Calculated properties

Task: estimate the GGA-PBEsol result for a two-dimensional crystal of MoSeTe.
Answer: calculated band gap 1.41 eV

Task: estimate the vdW-DF-cx result for the (11-20) facet of Ga2NP in R3m (film thickness 7.0 Å).
Answer: calculated band gap 1.07 eV

Q: What does GGA-PBEsol give for the (100) facet of VCo3 in I4/mmm (film thickness 5.2 Å) (remark: doubtful)?
A: The calculated band gap is 0.00 eV.

Task: estimate the AM05 result for the (10-10) facet of magnesium stannide in P-62m (film thickness 4.9 Å).
Answer: calculated band gap 0.00 eV
Experimentally, bulk Mg2Sn (antifluorite, Fm-3m) has a band gap of 0.35 eV (at 0 K).

Task: estimate the GGA-PBE result for α-cristobalite silicon dioxide.
Answer: calculated band gap 5.74 eV
Experimentally, SiO2 (phase not stated) has a band gap of 9.0 eV (indirect).

Q: What does PBE+D3(BJ) give for WMo2SnTe8 in Pm?
A: The calculated band gap is 0.00 eV.

Task: estimate the GW (G0W0 from PBE) result for Ca2HfZrS6 in R3.
Answer: calculated band gap 2.66 eV

Q: What does GGA-PBE give for the (110) surface of SnSiO4 in C2221 (15.8 Å film)?
A: The calculated band gap is 2.54 eV.

Task: estimate the r²SCAN result for In4Ga2P3Sb2As in Cm.
Answer: calculated band gap 0.23 eV

Q: What does HSE06@PBE give for a two-dimensional crystal of ordered W0.5Mo0.5S2 in Pm (1L)?
A: The calculated band gap is 2.37 eV.
As measured, W0.5Mo0.5S2 (alloy, P63/mmc) has an optical gap of 1.87 eV (1 layer, reflectance contrast at room temperature).

Task: estimate the HSE06@PBE result for the (11-20) facet of ordered In0.5Ga0.5P0.5As0.5 in R3m (film thickness 6.2 Å).
Answer: calculated band gap 1.11 eV

Q: What does HSE06@PBE give for the (100) facet of hafnium dioxide in P4_2/nmc (film thickness 10.7 Å)?
A: The calculated band gap is 5.45 eV.
Experiment gives bulk HfO2 (phase not stated) a band gap of 5.68 eV (approximate value).

Q: What does PBE0@PBE give for the (110) facet of HfSnS4 in Imma (film thickness 5.1 Å)?
A: The calculated band gap is 2.95 eV.

Task: estimate the GGA-PBEsol result for PbGe2Si9C12 in P3m1.
Answer: calculated band gap 1.54 eV

Q: What does GGA-PBEsol give for ordered CuIn0.5Ga0.5W2O8 in C2?
A: The calculated band gap is 0.75 eV.

Task: estimate the optB88-vdW result for the (100) facet of In2AlAs3 in I-4m2 (film thickness 6.3 Å).
Answer: calculated band gap 0.47 eV